formula, space group, case, method, remark, result, expt.
CoHgC₄N₄Se₄, P1, -, HSE06, -, calculated widest gap near the Fermi level 3.127 eV; calculated gap between filled and empty levels 3.127 eV; largest spin moment on one atom 2.564 μB, -
SrYCuS3, Cmcm, -, r²SCAN, -, calculated widest gap near the Fermi level 1.557 eV; calculated gap between filled and empty levels 1.557 eV, -
AgNCO, R3̄, "S replacing O, 1 out of 6", r2SCAN+D3(BJ)-ATM, -, calculated widest gap near the Fermi level 2.394 eV; calculated gap between filled and empty levels 2.394 eV, -
shcherbinaite (vanadia), -, "As replacing vanadium, 25% As substitution", r²SCAN, -, calculated widest gap near the Fermi level 1.273 eV; calculated gap between filled and empty levels 1.273 eV, "undoped V2O5 (Pmmn): optical gap = 2.31 eV (powder, diffuse reflectance)"
RhNaS₂, R3̄m, "neutral missing S atom, 28-atom supercell", AM05, -, calculated widest gap near the Fermi level 0.734 eV; calculated gap between filled and empty levels 0.734 eV, -
Cs2PdH2, I4/mmm, "neutral Pd vacancy, 25-atom cell", revPBE0, -, calculated widest gap near the Fermi level 2.981 eV; calculated gap between filled and empty levels 2.981 eV, -
HfCaGeO₅, C2/c, "Cl replacing O (site 1 of 3), 1 out of 20", PBEsol, -, calculated widest gap near the Fermi level 3.259 eV; calculated gap between filled and empty levels 0.000 eV, -
Hg6SeTe5, P2, -, HSE06, -, calculated widest gap near the Fermi level 1.324 eV; calculated gap between filled and empty levels 1.324 eV, -
ordered W₀.₂₅Mo₀.₇₅Se₀.₇₅Te₁.₂₅, P1, "S replacing Te (site 2 of 5), 1 out of 10", HSE06, -, calculated widest gap near the Fermi level 1.045 eV; calculated gap between filled and empty levels 1.045 eV, -
MnCu₂GeS₄, I4̄2m, "Hg replacing Cu, 1 out of 8", HSE06, "doubtful: the moment doesn't fit the electron count, so bands are partly filled on this k-mesh", calculated widest gap near the Fermi level 1.190 eV; calculated gap between filled and empty levels 0.000 eV; net spin moment of the cell 19.25 μB; largest spin moment on one atom 4.408 μB, "MnCu2GeS4 (Pmn21): optical gap = 2.21 eV (from a fit that takes the gap as direct, at an unstated temperature, by diffuse reflectance, on a powder)"
GaNa₂I₃, C2/m, -, HSE06, -, calculated widest gap near the Fermi level 3.300 eV; calculated gap between filled and empty levels 3.300 eV, -
dizinc titanate, Imma, -, DD-RSH-CAM, -, calculated widest gap near the Fermi level 4.444 eV; calculated gap between filled and empty levels 4.444 eV, "Zn2TiO4 (cubic inverse spinel, Fd-3m): optical gap = 3.44 eV (direct Tauc plot, phase assigned within multiphase powder, diffuse reflectance Tauc plot)"